{"compound": "Sr4Pt4GeP3", "space_group": "P21", "method": "DFT (r2SCAN)", "formation energy [eV/atom]": -1.19}
{"compound": "Li2BaS2", "space_group": "I4/mmm, no. 139", "method": "r2SCAN+rVV10", "formation energy [eV/atom]": -1.87}
{"compound": "ZrSn", "space_group": "F-43m, no. 216", "method": "r2SCAN+rVV10", "formation energy [eV/atom]": 0.56}
{"compound": "TiTa2Se6", "space_group": "P-31m, no. 162", "method": "optB86b-vdW", "formation energy [eV/atom]": -0.92}
{"compound": "LiCa2RhH6", "space_group": "Fm-3m, no. 225", "method": "DFT (r2SCAN)", "formation energy [eV/atom]": -0.57}
{"compound": "ZrSn6F16", "space_group": "C2/c, no. 15", "method": "r2SCAN+rVV10", "formation energy [eV/atom]": -2.78}
{"compound": "YMgAl", "space_group": "P-62m, no. 189", "method": "DFT (r2SCAN)", "formation energy [eV/atom]": -0.36}
{"compound": "Zr2O", "space_group": "Pnnm, no. 58", "method": "DFT (r2SCAN)", "formation energy [eV/atom]": -1.97}
{"compound": "NaScSi2O6", "space_group": "C2/c", "method": "DFT (r2SCAN)", "formation energy [eV/atom]": -3.16}
{"compound": "La3Ge3Br2", "space_group": "C2/m, no. 12", "method": "r2SCAN+rVV10", "formation energy [eV/atom]": -1.43}
{"compound": "LiYSiO4", "space_group": "Pna21", "method": "DFT (r2SCAN)", "formation energy [eV/atom]": -3.25}
{"compound": "PbBrCl (lead bromochloride)", "space_group": "Pnma, no. 62", "method": "DFT (r2SCAN)", "formation energy [eV/atom]": -1.24}
{"compound": "LiMnSe2", "space_group": "P-6m2, no. 187", "method": "DFT (r2SCAN)", "formation energy [eV/atom]": -0.89}
{"compound": "MgPdH", "space_group": "P4/mmm, no. 123", "method": "DFT (r2SCAN)", "formation energy [eV/atom]": -0.46}
{"compound": "CuMg2I5", "space_group": "P2_1/m, no. 11", "method": "r2SCAN+rVV10", "formation energy [eV/atom]": -0.95}
{"compound": "Sn2OF2", "space_group": "C2/m, no. 12", "method": "r2SCAN+rVV10", "formation energy [eV/atom]": -2.04}
{"compound": "LiPdPtBe", "space_group": "F-43m, no. 216", "method": "DFT (PBEsol)", "formation energy [eV/atom]": -0.62}
{"compound": "AsTeBr", "space_group": "C2/m, no. 12", "method": "r2SCAN+rVV10", "formation energy [eV/atom]": -0.23}
{"compound": "BiSI", "space_group": "P4/nmm", "method": "rev-vdW-DF2", "formation energy [eV/atom]": -0.32, "observed": "BiSI (Pnma): formation enthalpy = -120 kJ/mol (at 298 K, by electromotive force measurements)"}
{"compound": "Li2PbGeS4", "space_group": "I-42m, no. 121", "method": "r2SCAN+rVV10", "formation energy [eV/atom]": -0.96}
{"compound": "NbON (niobium oxynitride)", "space_group": "Pmmn, no. 59", "method": "r2SCAN+D4", "formation energy [eV/atom]": -1.90}
{"compound": "Ir2BeB2", "space_group": "I4/mmm", "method": "r2SCAN+rVV10", "formation energy [eV/atom]": -0.45}
{"compound": "BaSbSe2I", "space_group": "P212121", "method": "r2SCAN+rVV10", "formation energy [eV/atom]": -1.23}
{"compound": "Ba4PtSe3", "space_group": "R-3m", "method": "r2SCAN+rVV10", "formation energy [eV/atom]": -1.96}
{"compound": "BiMgI2", "space_group": "R-3m, no. 166", "method": "r2SCAN+rVV10", "formation energy [eV/atom]": -0.88}
{"compound": "SrPt3Ga2", "space_group": "P6/mmm, no. 191", "method": "DFT (r2SCAN)", "formation energy [eV/atom]": -0.95}
{"compound": "Cs2BiReO6", "space_group": "R3m", "method": "DFT (r2SCAN)", "formation energy [eV/atom]": -1.72}
{"compound": "BeP2O6 (beryllium metaphosphate)", "space_group": "C222_1, no. 20", "method": "r2SCAN+rVV10", "formation energy [eV/atom]": -2.52}
{"compound": "CuInSi2As4", "space_group": "I-42m, no. 121", "method": "DFT (r2SCAN)", "formation energy [eV/atom]": -0.13}
{"compound": "Li2Sr3Hf8N12", "space_group": "R-3m, no. 166", "method": "DFT (r2SCAN)", "formation energy [eV/atom]": -1.66}
{"compound": "RbSc(SeO3)2", "space_group": "P6_3mc, no. 186", "method": "DFT (r2SCAN)", "formation energy [eV/atom]": -1.89}
{"compound": "NaSbS2", "space_group": "Fdd2", "method": "r2SCAN+rVV10", "formation energy [eV/atom]": -0.80}